A neutral F interstitial in H2CuSeO5 in P-1 (36-atom cell, from the pure elements) was studied in PBEsol, where its defect formation enthalpy ΔH<sub>f</sub> equals -0.13 eV. A (010) film of LuNi (about 8 Å thick) was studied in BEEF-vdW, where its electronic density of states near the Fermi level (within about 0.2 eV) equals 0.711 states/eV per atom. Al<sub>2</sub>PSb in #160 was studied in BEEF-vdW, where its calculated bandgap equals 0.61 eV. Within HISS, the (11-20) face of Sc<sub>3</sub>Sb<sub>2</sub>S in #164 (3.9 Å thick) is found to have a calculated bandgap of 0.00 eV. As measured, Mn2Ga5 (P4/mbm) has a saturation moment per atom of 0.3871 μB (magnetisation measurement). Mn2Ga5 in P4/mbm was studied in LDA, where its magnetization M equals 0.56 μ_B/atom. AgHg<sub>3</sub>SbO<sub>6</sub> in #167 was studied in Hartree-Fock, where its calculated bandgap equals 9.72 eV. Within AM05, the (100) surface of LaPtAuSi2 in P4/nmm (12.9 Å film) is found to have a calculated bandgap of 0.00 eV. The (010) surface of Bi4S5Se in C2/m (8.1 Å film) was studied in PBEsol+D3, where its conduction band minimum below the vacuum level equals 4.47 eV. Within HSE12s, a (010) slab of La<sub>5</sub>FeAg<sub>2</sub> (with a thickness of about 12 Å, orientation given in the ordered crystal's own axes) is found to have an electronic density of states near the Fermi level (within about 0.2 eV) of 0.761 states/eV per atom. An iron-for-copper substitution (Fe<sub>Cu</sub>) in Mg<sub>6</sub>Pd<sub>2</sub>Cu in #164 (1 in every 4 substituted) was studied in HSE06, where its electronic density of states near the Fermi level (within about 0.4 eV) equals 0.299 states/eV per atom, its spin polarisation in the vicinity of the Fermi level equals -6.03 %, its total magnetic moment per cell equals 3.27 μB and its highest spin moment of any atom equals 3.458 μB. The (110) surface of OsRuP4 in P2/m (5.0 Å film) was studied in HSEsol+SOC, where its ionization potential equals 5.07 eV. Mo<sub>4</sub>Te<sub>5</sub>S<sub>3</sub> in #8 was studied in r²SCAN+rVV10, where its mean S–neighbor distance (3 nearest neighbors) equals 2.413 Å and its mean Te–neighbor distance (3 nearest neighbors) equals 2.722 Å. Within optPBE-vdW, a neutral nitrogen monovacancy (V<sub>N</sub>) (next to 3 Al and 1 Ga) in GaAl<sub>6</sub>BN<sub>8</sub> in #216 (supercell of 32 atoms) (remark: doubtful: the moment doesn't fit the electron count, so bands are partly filled on this k-mesh) is found to have a total magnetic moment per cell of 0.888 μB and a highest spin moment of any atom of 0.117 μB. In experiments on ZnO (P63mc), the band gap is 3.4 eV (298 K). Within HSE06, ZnO (zinc oxide) in #62 is found to have a calculated minimum direct band gap of 2.545 eV. A neutral titanium monovacancy (V<sub>Ti</sub>) in Ti<sub>3</sub>ZnN in #194 (supercell of 30 atoms) was studied in r²SCAN+D3(BJ)-ATM, where its electronic density of states near the Fermi level (within about 0.4 eV) equals 0.567 states/eV per atom. The (100) face of CoTi<sub>2</sub>Ge<sub>2</sub> in #127 (12.1 Å thick) was studied in r²SCAN+rVV10, where its WF equals 4.07 eV. Within r2SCAN, MgHfPt<sub>2</sub>As<sub>2</sub> in #122 is found to have a cell volume per atom of 19.1 Å³/atom. A neutral cesium interstitial (Cs<sub>i</sub>) in CsLiTeCl<sub>6</sub> in #149 (supercell of 27 atoms) was studied in LDA (remark: doubtful), where its total magnetic moment per cell equals 0.005 μB and its highest spin moment of any atom equals 0.000 μB. A neutral magnesium antisite on the antimony site (Mg<sub>Sb</sub>) in Mg<sub>7</sub>Sb in #187 (in the magnesium-rich limit, using a cell of 48 atoms) was studied in PBEsol (remark: doubtful), where its defect formation enthalpy ΔH<sub>f</sub> equals 0.08 eV. Within HSEsol, the (010) surface of Cd3Hg2Se2Te3 in Cm (6.7 Å film) is found to have an ionization potential of 5.77 eV. Within HSE06, a manganese-for-nickel substitution (Mn<sub>Ni</sub>) (site 1 of 2) in CsNiF<sub>3</sub> (cesium nickel fluoride) in #160 (1 in every 6 substituted) is found to have an energy of substitution of -1.00 eV. Within HISS, the (10-10) face of Rh<sub>2</sub>Al<sub>3</sub> in #164 (10.8 Å thick) is found to have a WF of 4.44 eV. A neutral silicon antisite on the bismuth site (Si<sub>Bi</sub>) in a sheet of SiBiTe<sub>3</sub> (vs. pure elements, 30 atoms/cell) was studied in LDA (remark: doubtful: it includes the strain energy of another functional's geometry), where its defect formation enthalpy ΔH<sub>f</sub> equals 1.37 eV. A neutral cadmium monovacancy (V<sub>Cd</sub>) (next to 2 F and 4 O) in Cd<sub>5</sub>B<sub>3</sub>O<sub>9</sub>F in #8 (supercell of 36 atoms) was studied in EV93, where its total magnetic moment per cell equals 1.999 μB and its highest spin moment of any atom equals 0.238 μB.